Computed values

* Cd$_{2}$FeClBr$_{5}$ [No. 156], (0001) in-plane biaxial strain of -2.25%: r2SCAN+rVV10 net magnetic moment μ 0.44 Bohr magnetons per atom
* manganese cobalt tin oxide MnCoSn$_{2}$O$_{6}$ [No. 146], (0001) in-plane biaxial strain of -3.6%: PBE net magnetic moment μ 0.19 Bohr magnetons per atom
* vanadium iron cobalt germanide VFeCoGe [No. 216], uniaxial [111] strain of -1.5%: LDA net magnetic moment μ 0.48 Bohr magnetons per atom [expt.: unstrained VFeCoGe (alloy, Im-3m): saturation moment per atom 0.4481 μB (100 K, magnetization isotherm to 3 T)]
* CoPtNi2 [P2/m]: r2SCAN+rVV10 net magnetic moment μ 0.96 Bohr magnetons per atom
* barium titanium zirconium oxide BaTi$_{2}$ZrO$_{6}$ [No. 155], pressurized to 6 GPa: PBEsol net magnetic moment μ 0.15 Bohr magnetons per atom
* ordered MnCoSi$_{0.75}$Sn$_{0.25}$ [No. 6]: PBE net magnetic moment μ 1.20 Bohr magnetons per atom
* intermetallic RuIrCo [No. 156], (0001) in-plane biaxial strain of -0.75%: PBEsol net magnetic moment μ 0.00 Bohr magnetons per atom
* intermetallic RuRhCo$_{2}$ [No. 8], (010) in-plane biaxial strain of +2%: PBEsol net magnetic moment μ 0.82 Bohr magnetons per atom